First-principles data

CLi2O7SiSn (space group P21/m) by DFT (PBE) -> calculated E_g (direct) 3.362 eV
zinc-blende hafnium monocarbide, +3% strain along the [001] axis, no transverse cell relaxation by HSE06@PBE -> calculated E_g (direct) 1.020 eV
LiNaNb2O6 (space group R3) by r2SCAN meta-GGA -> calculated E_g (direct) 3.757 eV
AlLa2O6Sc (space group I4/m), +2% strain along the [100] axis, no transverse cell relaxation by DFT (PBEsol) -> calculated E_g (direct) 3.521 eV
CdHgS4Zn2 (space group P3m1) by PBE+D3(BJ) -> calculated E_g (direct) 0.707 eV
AlNbO4 (aluminium niobate) (space group P-4m2), P = 4 GPa by HSE06@PBE -> calculated E_g (direct) 4.290 eV
HfS2 (hafnium disulphide), 2D sheet by DFT (PBEsol) -> calculated E_g (direct) 1.943 eV
Ba2O6SnZr (space group P4/mmm), +3% strain applied along the [001] axis by HSE06@PBE -> calculated E_g (direct) 4.008 eV [lab value: unstrained BaZr0.5Sn0.5O3 (alloy, Pm-3m): band gap = 4.2 eV (UV-vis diffuse reflectance at room temperature)]
chalcopyrite ZnGeAs2 (space group I-42d) by r2SCAN meta-GGA -> calculated E_g (direct) 0.584 eV [lab value: band gap = 1.15 eV]
SnHfS4 (space group P-3m1), on the lattice of SnPtS4 by HSEsol -> calculated E_g (direct) 2.144 eV
Sb2SeTe2, 2D sheet by PW91 -> calculated E_g (direct) 0.883 eV
As2Te3 (space group C2/m), +1.6% uniaxial strain along [100] by DFT-LDA -> calculated E_g (direct) 0.422 eV [lab value: unstrained As2Te3 (C2/m): band gap = 1.0 eV (298 K)]
SbScTe3, 2D sheet by WC (remark: doubtful: the k-points may have missed a band edge, or a crossing of bands) -> calculated E_g (direct) 1.064 eV
K2NiF4-type C2S by DFT (PBEsol) -> calculated E_g (direct) 5.050 eV
ordered Sc0.5Al0.5N (space group R-3m) by PBE0 -> calculated E_g (direct) 3.450 eV
KMgN2Y (space group P-4m2), P = 1 GPa by HSE06@PBE -> calculated E_g (direct) 2.699 eV
Zn6SeSTe4 (space group C222) by PBE+D3(BJ) -> calculated E_g (direct) 1.159 eV
S4SnZr (space group P2/m) by HSE06 hybrid DFT -> calculated E_g (direct) 1.299 eV
Cd3Se2Te4Zn3 (space group P3m1), +3% strain applied along the [1-100] axis by DFT (PBE) -> calculated E_g (direct) 0.153 eV
cristobalite-type BAsO4 (space group I-4), +1% uniaxial strain along [110] by r2SCAN meta-GGA -> calculated E_g (direct) 5.348 eV
ordered Ge0.5Si0.5O2 (space group I-4), +2% strain along the [001] axis, no transverse cell relaxation by HSE06@PBE -> calculated E_g (direct) 6.685 eV
InO3Sc (space group R32) by r2SCAN meta-GGA -> calculated E_g (direct) 3.737 eV
SrBaMg4Sb4 (space group P2/m) by HSE06 hybrid DFT -> calculated E_g (direct) 1.432 eV
ordered In0.25Ga0.75P (space group P3m1) by GW (G0W0 from PBE) -> calculated E_g (direct) 1.634 eV
ClLi4P (space group R-3m), +2% equibiaxial strain in (0001), other strain components zero by DFT (PBEsol) -> calculated E_g (direct) 0.652 eV
H4Mg3Se5 (space group P-3m1), P = 6 GPa by HSE06 hybrid DFT -> calculated E_g (direct) 3.173 eV
GeO8Ti3 (space group Cmmm) by WC -> calculated E_g (direct) 1.425 eV
chalcopyrite silver gallium diselenide (space group I-42d), +1.6% strain applied along the [100] axis by PBE0@PBE -> calculated E_g (direct) 1.895 eV [lab value: unstrained AgGaSe2 (I-42d): band gap = 1.7 eV (optical absorption edge)]
cubic perovskite strontium zirconium oxide by HSEsol -> calculated E_g (direct) 5.202 eV
O6PbSrZr2 (space group P4/mmm) by DFT (PBE) -> calculated E_g (direct) 3.066 eV
BaTiO3 (space group Amm2), +1.2% biaxial strain in the (100) plane by GW (G0W0 from PBEsol) -> calculated E_g (direct) 4.820 eV [lab value: unstrained BaTiO3 (tetragonal, P4mm): smallest direct gap = 3.13 eV (single crystal, 298 K, from k^2 extrapolation, optical absorption edge)]
alpha-cristobalite silicon dioxide by HSE06@PBE -> calculated E_g (direct) 7.261 eV [lab value: SiO2 (P42/mnm): optical gap = 8.75 eV (single crystal, 290 K, optical absorption threshold)]